Simulation summary

formula & symmetry & system & lab value & theory & remark & result \\
\hline
strontium nickelate (10$\bar{1}$0) surface & No. 186 & 13.9-Å-thick slab & - & r2SCAN & - & theoretical minimum direct band gap 1.844 eV \\
KNaZnSe$_{2}$ & - & slab model of the (001) surface, ≈8-Å-thick layer with the outermost Se substituted by Te, indices in the ordered crystal's lattice basis & - & HISS & - & theoretical minimum direct band gap 3.073 eV \\
phosphonium bromide & No. 129 & two-dimensional (2D) nanosheet, 2-layer slab & - & HSE06+D3 & - & theoretical minimum direct band gap 4.726 eV \\
Hf$_{2}$TiO$_{6}$ (001) surface & No. 136 & 4.7-Å-thick slab & - & PBEsol & - & theoretical minimum direct band gap 2.205 eV \\
CsAuH3 & I4/mmm & (100) surface, 12.5 Å film & - & HSE06 & - & theoretical minimum direct band gap 4.159 eV \\
ordered Cd$_{0.5}$Zn$_{0.5}$S (010) surface & No. 26 & 13.8-Å-thick slab & - & HISS & - & theoretical minimum direct band gap 3.253 eV \\
CsAuSe3 & C2/c & - & - & HISS & - & theoretical minimum direct band gap 2.673 eV \\
cobalt phosphoselenide (010) surface & No. 29 & 11.1-Å-thick slab & - & LDA & - & theoretical minimum direct band gap 0.601 eV \\
CuGeAsS & R3m & - & - & HSE06 & doubtful & theoretical minimum direct band gap 0.381 eV \\
MgY$_{2}$F$_{8}$ (001) surface & No. 12 & 8.6-Å-thick slab & - & r2SCAN & - & theoretical minimum direct band gap 7.374 eV \\
InAl$_{2}$N$_{3}$ & No. 44 & - & - & TPSS & - & theoretical minimum direct band gap 1.819 eV \\
CsRhSe$_{2}$ & No. 160 & - & - & HSE06 & - & theoretical minimum direct band gap 1.998 eV; orientationally averaged effective hole mass (harmonic average) 1.369 m_e \\
LaH$_{2}$I & No. 166 & - & - & HSEsol & - & theoretical minimum direct band gap 3.310 eV; orientationally averaged effective hole mass (harmonic average) 0.868 m_e \\
Th2NSbO & I-4m2 & - & - & HSE06 & - & theoretical minimum direct band gap 1.028 eV; orientationally averaged effective hole mass (harmonic average) 0.287 m_e \\
HgBr2 & P-3m1 & sheet, 3 layers & bulk HgBr2 (Cmc21): band gap = 3.3 eV & rev-vdW-DF2 & - & theoretical minimum direct band gap 1.582 eV \\
PbGe$_{2}$Br$_{6}$ & No. 12 & - & - & r2SCAN & - & theoretical minimum direct band gap 2.561 eV \\